First-principles data

formula  symmetry  method  volume [Å³ per atom]  observed
AgTi3S6  R-3, #148  PET-MAD-S 1.6 (machine-learned potential)  19.6  -
Hf2ZrIrN  Cmcm  PBEsol  16.1  -
magnesium molybdate (MgMoO4)  C2/c, #15  r2SCAN+D3(BJ)-ATM  11.8  MgMoO4 (C2/m): volume = 13.23 Å³/atom (293 K, diffraction)
MoWTaSi6  I4mm, #107  r2SCAN  13.7  -
RhCaP  P2_13, #198  SevenNet-0 (machine-learned potential)  20.0  -
Y3Ge2Si2  C2/m  PET-OMat-S (machine-learned potential)  21.3  -
cesium bromodiiodide (CsI2Br)  Pnma, #62  PBEsol  42.5  -
AlSiO3  P-31m  PBEsol  11.4  -
Ga2PtMg6  P-62m, #189  PBEsol  19.1  -
Zn4AgCu3Li  Imm2, #44  PBEsol  13.0  -
BaSiGe  P2_13, #198  PBEsol  26.1  -
K8Au4P2BiSb  Imm2  r2SCAN  31.7  -
Al3CuY3Si2  P-62m, #189  PET-OMAD-S (machine-learned potential)  18.6  -
BaRuPtO6  P312  r2SCAN  15.1  -
Ir3U  Pm-3m, #221  r2SCAN  16.3  volume = 16.45 Å³/atom (diffraction)
ordered Sc2Te0.75Se2.25  C2, #5  r2SCAN  25.8  -